DFT results

cubic Se2 Th1 in Fm-3m
functional: DFT-r2SCAN
volume: 28.4 Å³/atom
observed: Se2 Th1 (Pnma): volume 25.41 Å³/atom (diffraction)

trigonal Al3 Ba4 Bi1 K1 Zn2 in P3m1
functional: DFT-r2SCAN
volume: 32.3 Å³/atom

BiSb(AsO4)2 in Pm
functional: DFT-r2SCAN
volume: 14.9 Å³/atom

tetragonal H3 La1 Pt1 in I4/mcm
functional: DFT-r2SCAN
volume: 11.6 Å³/atom

tetragonal Be2 Co1 Si1 in I4/mmm
functional: DFT-PBEsol
volume: 9.3 Å³/atom

tetragonal Ga1 La3 in I-42m
functional: r²SCAN+rVV10
volume: 31.5 Å³/atom

rhombohedral Ir1 N6 Na3 O12 in R-3m
functional: DFT-r2SCAN
volume: 12.2 Å³/atom
observed: volume 12.34 Å³/atom (diffraction)

trigonal Ca1 Ga1 H1 Sn1 in P3m1
functional: r²SCAN+rVV10
volume: 20.0 Å³/atom
observed: volume 20.68 Å³/atom (diffraction)

trigonal B1 Cd1 Li1 S3 in P31
functional: DFT-r2SCAN
volume: 20.2 Å³/atom

Ca2SbO3(OH)3 in P31m
functional: DFT-r2SCAN
volume: 12.0 Å³/atom

orthorhombic Bi2 Cl1 Cs1 F6 in Amm2
functional: r²SCAN+rVV10
volume: 18.2 Å³/atom

monoclinic As4 Mn2 Sr2 Th1 in C2/m
functional: DFT-r2SCAN
volume: 25.6 Å³/atom

orthorhombic K2 Ni1 P2 in Cmcm
functional: DFT-r2SCAN
volume: 23.0 Å³/atom
observed: volume 24.76 Å³/atom (diffraction)

TiBeB in Imma
functional: r²SCAN+rVV10
volume: 9.8 Å³/atom

rhombohedral Ag1 Bi1 P2 Se6 in R3
functional: DFT-HSE06
volume: 28.9 Å³/atom
observed: Ag1 Bi1 P2 Se6 (R-3): volume 25.30 Å³/atom (293 K, diffraction)

orthorhombic C2 F1 Pd1 Rb3 in Amm2
functional: r²SCAN+rVV10
volume: 25.9 Å³/atom

rhombohedral Li1 Sn3 in R-3m
functional: DFT-r2SCAN
volume: 29.9 Å³/atom

La2O2(CN2) in Cmce
functional: DFT-r2SCAN
volume: 14.8 Å³/atom

trigonal C1 Cl1 Mg1 Y1 in P-3m1
functional: HSE06+D3
volume: 17.8 Å³/atom

rhombohedral ordered Ga0.5Al0.5Se in R3m
functional: r²SCAN+rVV10
volume: 24.8 Å³/atom

stannite-type Cu2MnSnS4
functional: r²SCAN+rVV10
volume: 20.1 Å³/atom

orthorhombic Ge1 Pt1 Zn1 in Pnma
functional: DFT-r2SCAN
volume: 16.2 Å³/atom

trigonal H2 O6 P2 Zr1 in P-3m1
functional: DFT-r2SCAN
volume: 13.1 Å³/atom
observed: volume 12.89 Å³/atom (diffraction)

tetragonal Au5 P2 Rb1 in I4/mmm
functional: DFT-r2SCAN
volume: 30.2 Å³/atom